MgGe2F6 in No. 14 was studied in a learned potential, at 300 K with vibrations, on a structure that the potential relaxed and DFT didn't, where its V(300 K) from an ML potential including phonons equals 18.70 A^3/atom.
Hf14Bi in R-3 was studied in a learned potential, at 300 K with vibrations, on a structure that the potential relaxed and DFT didn't, where its V(300 K) from an ML potential including phonons equals 22.67 A^3/atom.
Within a learned potential, at 300 K with vibrations, on a structure that the potential relaxed and DFT didn't, RbK3Pd2C4 (rubidium potassium palladium carbide) in No. 156 is found to have a V(300 K) from an ML potential including phonons of 24.53 A^3/atom.
Within a learned potential, at 300 K with vibrations, on a structure that the potential relaxed and DFT didn't, defect chalcopyrite CdIn2Te4 is found to have a V(300 K) from an ML potential including phonons of 34.53 A^3/atom. Experimentally, it has a volume of 34.10 Å³/atom (diffraction).